First-principles data

B1 zirconium(III) nitride, (001) facet, 9.2 Å film by LDA → DOS near E$_{F}$ (about ±0.2 eV) 0.428 states/eV per atom
AgCdSb (F-43m), (110) surface, 9.3 Å film by PBE (remark: doubtful: it includes the strain energy of another functional's geometry) → E$_{surf}$ 0.39 J m-2
Ta$_{3}$Fe (Fm$\bar{3}$m), substitutional vanadium impurity at the Ta site (next to 4 Fe and 4 Ta), 1 in 24 by PBE+rVV10L (remark: doubtful: it includes the strain energy of another functional's geometry) → substitution energy E$_{sub}$ 0.20 eV
In$_{2}$Al$_{2}$P$_{3}$As (Pm), neutral Al monovacancy ($\mathrm{V_{Al}}$) (next to 1 As and 3 P), 32-atom cell, from the pure elements by PBEsol → E$_{form}$ 3.00 eV
BaCdSbF (P4/nmm), (100) facet, 4.6 Å film by PBEsol → calculated minimum direct band gap 0.651 eV
Pb$_{2}$SeTe (P$\bar{1}$), (001) facet, 14.5 Å film by r2SCAN → ionization energy 4.24 eV
Ga2TeSe (Cm), sheet, 3 layers by PBE+D3 (remark: doubtful) → ionization energy 4.51 eV
elemental ruthenium by PBE → V/N 13.8 Å³/atom [experiment: volume = 13.57 Å³/atom (diffraction)]
GeIn2Te4, Cl substituting for Te (6-fold site) in a sheet, 6.25% Cl by WC (remark: doubtful) → work function Φ 4.97 eV
YScN$_{2}$ (P4/mmm) by PET-MAD-S 1.6 (machine-learned potential) → lowest Γ-point phonon frequency excluding acoustic modes (imaginary reported as negative) 36.73 cm^-1
TaMoCo$_{6}$ (P4/mmm), substitutional Ti impurity at the Ta site ($\mathrm{Ti_{Ta}}$), 1 in 4 by PBEsol → substitution energy E$_{sub}$ -0.32 eV
Ti$_{4}$C$_{3}$N (Pm$\bar{3}$m), substitutional O impurity at the N site ($\mathrm{O_{N}}$), 1 in 4 by PBEsol → substitution energy E$_{sub}$ -1.95 eV
CoNiGeSi (Pmc21), (010) surface, 5.8 Å film by revPBE (remark: doubtful: it includes the strain energy of another functional's geometry) → E$_{surf}$ 1.92 J m-2
TiGeO$_{4}$ (P$\bar{4}$2$_{1}$m), (001) facet, 11.8 Å film by r2SCAN → ionization energy 6.17 eV
WZ indium monoarsenide, (11$\bar{2}$0) facet, 6.4 Å film by r2SCAN → calculated minimum direct band gap 1.477 eV [experiment: InAs (wurtzite, P63mc): band gap = 0.48 eV (nanostructure, 10 K, polarized photocurrent spectroscopy)]
LiCoF$_{4}$ (P2$_{1}$/c), (010) facet, 4.8 Å film by PBE (remark: not the ground state) → E$_{surf}$ 0.28 J m-2